Q: What does r²SCAN+U give for tetragonal F2 H4 Ni4 O5 (space group P4/mbm)?
A: The atomic volume is 10 A^3/atom.

Task: estimate the r²SCAN result for LaHoSiO4Te (space group Pbcm).
Answer: atomic volume 16 A^3/atom

Q: What does r²SCAN+rVV10 give for Ta3SbSe6 (space group P6322)?
A: The atomic volume is 23 A^3/atom.

Q: What does GGA-PBEsol give for rhombohedral C28 Cu1 Hf32 S8 (space group R3m)?
A: The atomic volume is 14 A^3/atom.

Q: What does vdW-DF3-opt2 give for triclinic F1 Ga1 H2 O2 (space group P-1)?
A: The atomic volume is 8 A^3/atom.

Q: What does r²SCAN give for Fe2GeAs (space group P21/c)?
A: The atomic volume is 14 A^3/atom.

Experiment gives Mo1 N4 Zn3 (Pmn21) a volume of 12.33 Å³/atom (295 K, diffraction).
Task: estimate the HSE result for cubic Mo1 N4 Zn3 (space group P-43m).
Answer: atomic volume 12 A^3/atom

Task: estimate the r²SCAN+rVV10 result for monoclinic Cs2 Hg1 S4 Sn1 (space group C2/c).
Answer: atomic volume 32 A^3/atom

Experimentally, K2Sn2O3 (R-3m) has a volume of 21.28 Å³/atom (diffraction).
Q: What does r²SCAN+rVV10 give for rhombohedral K2Sn2O3?
A: The atomic volume is 21 A^3/atom.

In experiments on As1 O4 Sb1 (P21/m), the volume is 14.65 Å³/atom (diffraction).
Task: estimate the HSE result for monoclinic As1 O4 Sb1 (space group P2_1/m).
Answer: atomic volume 16 A^3/atom

Task: estimate the r²SCAN result for orthorhombic Au2 Pd1 (space group Immm).
Answer: atomic volume 17 A^3/atom

Task: estimate the r²SCAN result for monoclinic Ba4 Ir11 Rh12 Tb8 (space group P2/m).
Answer: atomic volume 19 A^3/atom